DFT results

When ordered In0.5Ga0.25Al0.25N in Pm (-2% axial strain in the [001] direction) is calculated with GFN1-xTB (tight binding), the energy relative to the unstrained cell is 1.929 meV/atom and the uniaxial stress, positive in tension is -2.067 GPa.

When CdSnSTe in R3m is calculated with MACE-MPA-0 (machine-learned potential), the volume is 27.1 Å³ per atom.

We ran DFT (PBEsol) on TlGaTi2S6 in Pmm2 (+0.8% biaxial strain in the (001) plane) (remark: doubtful: the gap is so narrow that the bands may be crossed or inverted) and found that its calculated band gap is 0.05 eV.

We ran HSE06@PBE on fluorite-type silica in Fm-3m and found that its calculated band gap is 3.62 eV. Experiment gives SiO2 (amorphous, fused silica) a band gap of 8.7 eV.

When Ba4BiSb in I4mm is calculated with DFT (PBE), the volume is 45.5 Å³ per atom.

We ran DFT (LDA) on t-zirconium dioxide (+3% axial strain along [110] at fixed cross-section) and found that its calculated band gap is 3.64 eV. Experimentally, unstrained ZrO2 (tetragonal, P42/nmc) has a band gap of 5.8 eV.

When NaLaRu2O6 in I-42m (under biaxial strain of +0.8% in the (001) plane) is calculated with SevenNet-0 (machine-learned potential), the energy relative to the unstrained cell is 0.751 meV/atom and the mean in-plane stress, positive in tension is 1.251 GPa.

We ran DFT (PBE) on Al5InN6 in P31m (under biaxial strain of +3% in the (0001) plane) and found that its volume is 11.9 Å³ per atom.

We ran DFT (LDA) on Ru2Rh in C2/c and found that its volume is 13.1 Å³ per atom.

We ran DFT (PBE) on zincblende copper(I) chloride in F-43m and found that its mean electron mass is 0.22 electron masses. Experimentally, it has an electron mass of 0.5 m_e (quoted handbook value).

When a sheet of Mo3SnTe8 is calculated with DFT (r2SCAN) (remark: doubtful), the work function is 4.70 eV.

We ran DFT (PBE) on NbGeC2 in P6_3mc (at p = 6 GPa) (remark: doubtful) and found that its density of states at the Fermi level is 0.411 states/eV per atom.

When SrAl2ZrO6 in R32 is calculated with hybrid DFT (HSE06), the calculated smallest direct gap is 5.030 eV.

When rocksalt hafnium carbide (-3% axial strain in the [001] direction) is calculated with DFT (PBEsol), the lowest optical phonon at the zone centre (negative if imaginary) is 425.7 cm⁻¹.

When ZnPb3O4 in P4mm is calculated with r2SCAN+rVV10, the calculated band gap is 1.82 eV.

When YSc2AlN4 in I4/mmm (-3.6% axial strain in the [001] direction) is calculated with DFT (PBE), the energy relative to the unstrained cell is 19.00 meV/atom and the uniaxial stress, positive in tension is -15.28 GPa.